DFT results

At the PET-OMAD-S (machine-learned potential) level, Sc2InN3 (Immm) (+2.4% biaxial strain in the (001) plane, other dimensions held) (remark: without LO-TO splitting) shows a highest Γ-point phonon frequency of 517 cm^-1.
According to PBEsol, wurtzite AlAs (#186) (-3% biaxial strain in the (10-10) plane) (remark: without LO-TO splitting) has a highest Γ-point phonon frequency of 380 cm^-1. Measurements on unstrained AlAs (zinc blende, F-43m) find a highest zone-centre phonon of 363 cm⁻¹ (Raman).
According to MACE-MPA-0 (machine-learned potential), monoclinic NiPd₂AuSi₄ (#6) (remark: without LO-TO splitting) has a highest Γ-point phonon frequency of 347 cm^-1.
At the PBE+D3(BJ) level, berndtite (SnS₂) (#164) (-1% uniaxial strain along [1-100]) (remark: without LO-TO splitting) shows a highest Γ-point phonon frequency of 338 cm^-1. As measured, unstrained SnS2 (P-3m1) has a highest zone-centre phonon of 339 cm⁻¹ (single crystal, room-temperature far-infrared reflectivity).
At the GFN1-xTB (tight binding) level, trigonal WNbSSe₃ (#156) (remark: without LO-TO splitting) shows a highest Γ-point phonon frequency of 402 cm^-1.
At the PET-OMat-S (machine-learned potential) level, RbAgCl2 (P-3m1) (remark: without LO-TO splitting) shows a highest Γ-point phonon frequency of 165 cm^-1.
At the SevenNet-l3i5 (machine-learned potential) level, trigonal RuV₃CN₃ (#156) (remark: without LO-TO splitting) shows a highest Γ-point phonon frequency of 833 cm^-1.
At the MACE-MPA-0 (machine-learned potential) level, hexagonal AgCaAs (#194) (on the lattice of CaAuAs) (remark: without LO-TO splitting) shows a highest Γ-point phonon frequency of 192 cm^-1.